MoS2Br3 (P-1) by r2SCAN+U+rVV10 → cell volume per atom 25.6 Å^3/atom
triclinic Tl2Hg3Se3S (P-1) by HSE06+D3 → calculated Eg^dir 1.99 eV, energy above the lowest-energy combination of other phases 3 meV/atom
monoclinic Pt2Te3 (P21/m) by optB86b-vdW → cell volume per atom 24.9 Å^3/atom [observed: Pt2Te3 (R-3m): volume = 23.54 Å³/atom (diffraction)]
orthorhombic BaAg2PbSe4 (I222) by r2SCAN meta-GGA → calculated density 6.23 g cm⁻³, energy above the lowest-energy combination of other phases 68 meV/atom, cohesive energy 3.36 eV/atom
rhombohedral KLi6SbO6 (R-3m) by DFT (PBE) → cell volume per atom 10.4 Å^3/atom
orthorhombic W2FeSi2 (Immm) by r2SCAN meta-GGA (remark: the magnetic order is undecided) → net spin moment 0.11 μB per atom
CoI6 (I41/a) by r2SCAN+U → net spin moment 0.00 μB per atom
monoclinic Ba2Mn3O8 (C2/m) by r2SCAN meta-GGA → net spin moment 0.00 μB per atom
tetragonal uranium disilicide (I41/amd) by DFT (PBE) → cell volume per atom 18.1 Å^3/atom [observed: volume = 18.14 Å³/atom (diffraction)]
Sr3Ga2O5(OH)2 (C2/m), no spin by r2SCAN+rVV10 → ΔHf -2.38 eV/atom
cubic Cu3PdNbS4 (P-43m) by DFT (PBE) → net spin moment 0.00 μB per atom
trigonal CuZr3S6 (P-31m), spin-paired calculation by r2SCAN+rVV10 → ΔHf -1.58 eV/atom
AgCuInGaSe4 (I-4) by r2SCAN+rVV10 → cell volume per atom 24.3 Å^3/atom
orthorhombic Li2Be2O3 (Pnnm) by r2SCAN meta-GGA → net spin moment 0.00 μB per atom
orthorhombic Fe3NiZnB4 (Imm2) by r2SCAN meta-GGA → ΔHf -0.20 eV/atom
cubic Sm4N (Pm-3m) by r2SCAN meta-GGA → calculated density 7.77 g cm⁻³, energy above the lowest-energy combination of other phases 148 meV/atom, DOS at EF 0.99 per eV per atom
monoclinic potassium cyanamide (C2/m) by r2SCAN+rVV10 → shear elastic modulus 15 GPa, E 39 GPa
orthorhombic CoVO3 (Pna21) by r2SCAN meta-GGA → ΔHf -2.04 eV/atom
MgH(BH4) (P61) by r2SCAN meta-GGA → net spin moment 0.00 μB per atom
hexagonal NiPtO2 (P63/mmc) by r2SCAN meta-GGA → cell volume per atom 10.6 Å^3/atom
Cs2Na3ScTe4 (C222) by r2SCAN+rVV10 → ΔHf -1.28 eV/atom
monoclinic Mg(ClO4)2·2H2O (C2/m) by r2SCAN+rVV10 → net spin moment 0.00 μB per atom
orthorhombic LuScCo2Si4 (Amm2) by r2SCAN meta-GGA → ΔHf -0.67 eV/atom
monoclinic Li2V3WO8 (C2/m) by r2SCAN+U (remark: the magnetic order is undecided) → largest atom-resolved magnetic moment 1.51 Bohr magnetons, saturation magnetisation μ_0M_s 0.39 T, lowest energy among non-FM spin configurations, referenced to FM -18 meV per magnetic atom
ε-tantalum nitride (P-62m) by DFT (PBE) → bulk modulus B 307 GPa [observed: bulk modulus = 288 GPa (powder, synchrotron X-ray diffraction in a diamond anvil cell)]
monoclinic Tl4PbSe4 (P21/c) by r2SCAN+rVV10 → bulk modulus B 26 GPa
In2Te2Se (Imm2) by HSE06 hybrid DFT → calculated Eg^dir 1.54 eV
tetragonal silver pertechnetate (I-42m) by r2SCAN meta-GGA → cell volume per atom 15.1 Å^3/atom [observed: AgTcO4 (I41/a): volume = 13.84 Å³/atom (100 K, diffraction)]
rhombohedral MgFe3C (R-3m) by r2SCAN meta-GGA → largest atom-resolved magnetic moment 2.40 Bohr magnetons, saturation magnetisation μ_0M_s 0.00 T, absolute value of the spin polarization at EF 0.0 %, lowest energy among non-FM spin configurations, referenced to FM -72 meV per magnetic atom
orthorhombic SrPdHfTe3 (Cmcm) by r2SCAN+rVV10 → calculated density 7.77 g cm⁻³, energy above the lowest-energy combination of other phases 106 meV/atom, cohesive energy 4.57 eV/atom, DOS at EF 0.17 per eV per atom
MnPd(CN)2 (R-3m) by r2SCAN meta-GGA → cell volume per atom 12.5 Å^3/atom
tetragonal Na2AgTaTe4 (P-42m) by r2SCAN+rVV10 → calculated density 3.97 g cm⁻³, energy above the lowest-energy combination of other phases 106 meV/atom, cohesive energy 3.48 eV/atom